Compound; Space group; System; measured; Theory; Result
Ge3 Ni2 O8; C2/m; -; -; r2SCAN+U, with HSE06's ε∞; ω_max(Γ) with LO–TO splitting 768 cm-1
Hf2AlN MAX phase; -; -; -; r2SCAN; cell volume per atom 16 A^3/atom
VIrSi; F-43m; -; -; r2SCAN; ΔEf -0.7 eV atom⁻¹
TiNbO4; I41md; -; -; r2SCAN+U; "largest atomic magnetic moment 0.65 Bohr magnetons; saturation magnetization 0.00 T; energy of the lowest non-ferromagnetic order relative to the ferromagnetic state -5 meV per magnetic atom"
Ge1 I1 Sb1 Sn4; F222; -; -; r2SCAN; ΔEf 0.0 eV atom⁻¹
Ag1 Au1 Se3 Si1; P2_1/c; -; -; r2SCAN+rVV10; "ρ_calc 6.04 g cm⁻³; formation energy ΔEcp relative to the most competing phases 73 meV atom⁻¹; cohesive energy of the solid 3.55 eV atom⁻¹"
Cu1 F1 P1 Sr1; P4/mmm; -; -; r2SCAN+rVV10; "lowest of the three principal plasma energies 0.05 eV; ratio of the two largest principal plasma energies (smaller/larger) 1; flat-surface solar absorptance 65 %; daylight transmittance at a film thickness of 10 nm 72 %; −Re(ε)/Im(ε) at a wavelength of 1064 nm 0.00; 1064 nm reflectivity 28 %"
platinum boride (PtB); P-3m1; -; PtB (P63/mmc): volume 9.91 Å³/atom (diffraction); r2SCAN; cell volume per atom 12 A^3/atom
NaNbO3; R-3c; -; -; r2SCANh; "electronic part of the relative permittivity (εel) 3.56; frequency of the lowest-lying optic mode at the zone centre 49 cm-1; ω_max(Γ) with LO–TO splitting 828 cm-1"
AlSb; Pnnm; -; AlSb (zincblende, F-43m): density 4.22 g/cm³, cohesive energy 165 kcal/mol; r2SCAN+rVV10; "ρ_calc 4.14 g cm⁻³; cohesive energy of the solid 3.33 eV atom⁻¹"
Ti-Pt-Sn compound Ti2Pt15Sn3; R-3m; -; -; r2SCAN; cell volume per atom 16 A^3/atom
MgSn3Se4S2Cl2; P-3m1; -; -; HSE06; computed direct band gap 1.77 eV
MgAs2; I4122; -; -; HSE06; computed bandgap 1.5 eV
NaGaSb4; Pnma; temperature: 300; -; r2SCAN+rVV10; κL along c at 300 K (r2SCAN-BTE) 0.41 W/m·K
SrThTa2O8; C2; -; -; r2SCAN; bulk elastic modulus 137 GPa
ordered Ba0.5Sr0.5VO3; P6_3/mmc; -; -; r2SCAN; magnetic moment per atom 0.2 μ_B/atom
As1 Ga3 Se2 Si1 Te1; P3m1; -; -; r2SCAN; optical dielectric constant calculated with r2SCAN 8.50
vanadium fluoride (V15F32); P-1; -; -; r2SCAN; cell volume per atom 11 A^3/atom
delafossite AgCoO2; R-3m; -; -; r2SCAN+U; "ρ_calc 7.57 g cm⁻³; formation energy ΔEcp relative to the most competing phases -84 meV atom⁻¹"
scandium osmium germanide (Sc4Os7Ge6); Im-3m; -; -; r2SCAN; "largest atomic magnetic moment 0.17 Bohr magnetons; saturation magnetization 0.05 T; abs(P(EF)) 12 %"
Hf2BTe MAX phase; -; (0001) surface plane; -; r2SCAN; E_vac − EF 4.7 eV
manganese zirconium chloride (MnZr2Cl6); P-3m1; -; -; r2SCAN+U+rVV10; bulk elastic modulus 34 GPa
Li-Al compound LiAl3; R-3m; (10-14) surface plane; -; r2SCAN; E_vac − EF 3.9 eV
As1 Ba1 Ge1 Sb1 Sn1; R3m; -; -; Boltzmann equation in r2SCAN; "off-diagonal share of the lattice thermal conductivity at 300 K from r2SCAN Boltzmann transport 4.44 %; anisotropy factor κ_lat(max)/κ_lat(min) at T = 300 K from the BTE with the r2SCAN meta-GGA 2.19; r2SCAN BTE phonon thermal conductivity κph in the direction of poorest heat conduction at 300 K 1.19 W/m·K; mean relative phonon linewidth at 300 K (BTE, r2SCAN) 1.75 %; BTE-calculated mean phonon thermal conductivity κph at 300 K using the r²SCAN functional 2.13 W/m·K"